DFT results

romarchite (SnO)
functional: HSE06 + SOC
m$_{h}$* in the heaviest direction: 2.0 mₑ
hole density-of-states effective mass: 2.0 mₑ
effective valence band density of states (300 K): 6.9e+19 cm⁻³

orthorhombic intermetallic Ta$_{3}$Al (Cmcm)
functional: r2SCAN
elastic stiffness C44: 54.2 GPa
elastic stiffness C55: 109 GPa
elastic stiffness C66: 77.7 GPa

orthorhombic Ba$_{2}$MnZrSe$_{5}$ (barium manganese zirconium selenide) (Cmc2$_{1}$)
functional: r2SCAN+rVV10
5p orbital population per Ba atom (occupied states): 6.0
Ba 5p-band center vs. VBM (occupied states): -12.44 eV
3d orbital population per Mn atom (occupied states): 5.3
Mn 3d-band center vs. VBM (occupied states): -2.39 eV
4d orbital population per Zr atom (occupied states): 2.6
4p orbital population per Se atom (occupied states): 5.0

orthorhombic Zr$_{3}$Ni$_{6}$Si$_{5}$ (zirconium nickel silicide) (Pmmn)
functional: r2SCAN
Ni–Si nearest-neighbor distance: 2.29 Å
Zr–Si nearest-neighbor distance: 2.76 Å

tetragonal AgZnF$_{3}$ (silver zinc fluoride) (P4/mbm)
functional: r2SCAN
volume: 12.4 Å^3/atom
lab value: AgZnF3 (Pm-3m): volume = 11.77 Å³/atom (diffraction)

monoclinic AgRuSbO$_{6}$ (C2/c)
functional: r2SCAN
elastic stiffness C46: 4.5 GPa

RuPd8 (I4/mmm), 99Ru Mössbauer spectrum
functional: r2SCAN
Ru isomer shift relative to Ru metal: -0.30 mm/s
ruthenium nuclear quadrupole coupling e²Qq: -0.03 mm/s
zz component of the Ru electric-field-gradient tensor in its principal axis system: -0.40 ×10²¹ V/m²
asymmetry parameter η of the Ru EFG tensor: 0.00

CeAuPb (P63/mmc)
functional: r2SCAN
magnitude of m$_{s}$(Ce) with SOC: 1.09 μB

rhombohedral Y$_{5}$Sc$_{3}$S$_{8}$ (yttrium scandium sulfide) (R$\bar{3}$m)
functional: r2SCAN
formation energy: -2.19 eV per atom

La4Pd3Ga (Pmm2)
functional: r2SCAN
elastic stiffness C11: 80.9 GPa
elastic stiffness C12: 53.2 GPa
elastic stiffness C13: 53.0 GPa
elastic stiffness C22: 85.8 GPa
elastic stiffness C23: 54.8 GPa
elastic stiffness C33: 79.8 GPa

monoclinic Cs$_{4}$Sb$_{2}$S$_{5}$ (Cm)
functional: r2SCAN+rVV10
Sb–S nearest-neighbor distance: 2.39 Å
Cs–S nearest-neighbor distance: 3.38 Å

monoclinic Ca$_{2}$TaVO$_{6}$ (calcium tantalum vanadium oxide) (P2$_{1}$/c)
functional: r2SCAN+U
electron effective mass along a direction 2° from the reciprocal axis c*: 1.2 mₑ
b-axis electron effective mass: 1.9 mₑ
effective mass of electrons at an angle of 2° to the crystallographic a axis: 2.0 mₑ

triclinic NaCm(SO$_{4}$)$_{2}$ (P$\bar{1}$)
functional: r2SCAN
average Bader volume of Na: 9.1 Å3
⟨V$_{Bader}$⟩(Cm): 16.3 Å3
average Bader volume of S: 3.4 Å3
average Bader volume of O: 15.0 Å3

α-PdSn$_{2}$
functional: r2SCAN
volume: 21.8 Å^3/atom
lab value: volume = 21.37 Å³/atom (diffraction)

tetragonal intermetallic ScHfRu$_{2}$ (P4/mmm)
functional: r2SCAN
volume: 16.5 Å^3/atom

ZrCu3 (Fm-3m)
functional: r2SCAN
volume: 14.2 Å^3/atom